First-principles data

1. TeMoO₆, 2D slab, on the lattice of WMoO6: GGA-PBE (remark: doubtful) vacuum work function 8.00 eV
2. ZrO2 in P42/nmc, +2% uniaxial strain along [100]: HSE06@PBE calculated direct band gap 6.099 eV; vs experiment: ZrO2 (tetragonal, P42/nmc): smallest direct gap 5.87 eV (film, nanostructure, 5 nm layers in Al2O3 nanolaminate, Al2O3 absorption subtracted, optical transmission and reflection)
3. 2H-SiC in P6₃mc, no. 186: GGA-PBEsol average volume per atom 10.4 Å^3/atom; vs experiment: volume 10.34 Å³/atom (diffraction)
4. Ti₄Si₃Ge in P2/m, no. 10, +2% biaxial strain in the (100) plane: PET-OMAD-S (machine-learned potential) strain energy E_s 5.253 meV atom⁻¹, avg. in-plane stress (+ = tension) 2.712 GPa
5. CoAg₃O₃ in P4₂/mnm, no. 136: PBE+U average volume per atom 14.7 Å^3/atom
6. MoLi₅NAs₂ in P4/mmm, no. 123: GGA-PBEsol elastic tensor component C33 293.6 GPa, elastic tensor component C44 57.62 GPa, Poisson's ratio (Voigt–Reuss–Hill average) 0.223, longitudinal sound speed in the polycrystalline material 6.032 km/s, v_t (polycrystal) 3.602 km/s, Debye characteristic temperature from elastic data 502.5 K
7. Al₃Co in P4/mmm, no. 123: GGA-PBE (remark: doubtful) avg. Fermi velocity v_F 5.760 10⁵ m/s
8. GaInP₂ in P3m1, no. 156, +2% uniaxial strain along [11-20]: PBE+D3(BJ) average volume per atom 23.5 Å^3/atom
9. SnZrSr₂O₆ in P4/m, no. 83, +0.5% biaxial strain in the (110) plane: GGA-PBEsol direction-averaged hole mass m_h (harmonic mean) 1.129 m_e, strain energy E_s 0.627 meV atom⁻¹, avg. in-plane stress (+ = tension) 1.736 GPa
10. PbZr3O4F6 in Fm-3m, at 8 GPa: vdW-DF-cx calculated direct band gap 3.420 eV
11. Zn₂SSe in P3m1, no. 156, +3% biaxial strain in the (11-20) plane, other dimensions held: r²SCAN (remark: doubtful) strain energy E_s 18.10 meV atom⁻¹
12. NbTaZrN₃ in Amm2, no. 38, +0.75% uniaxial strain along [100]: GGA-PBEsol unit-cell parameter a 5.559 Å, b lattice parameter 3.007 Å, unit cell dimension c 15.64 Å, ρ 10.34 g cm⁻³, ⟨d_NN⟩ 2.193 Å, shortest Zr nearest-neighbour distance 2.245 Å
13. NbHfN₂ in C2, no. 5: rSCAN (remark: doubtful: it includes the strain energy of another functional's geometry) heat of formation -1.64 eV atom⁻¹
14. CoFe₅Te₆ in P3̄m1, no. 164: GGA-PBE average volume per atom 18.4 Å^3/atom
15. Zn₂SiGeP₄ in Pc, no. 7, +3.6% biaxial strain in the (010) plane: r²SCAN unit-cell parameter a 6.474 Å, b lattice parameter 6.405 Å, unit cell dimension c 10.21 Å, ρ 3.606 g cm⁻³, ⟨d_NN⟩ 2.310 Å, shortest Ge nearest-neighbour distance 2.338 Å
16. Fe₂AsSb in Amm2, no. 38: revPBE N(E) within ~0.4 eV of E_F 0.937 states/eV per atom, DOS spin polarization near E_F -40.98 %, largest local magnetic moment (spin contribution) 1.421 μB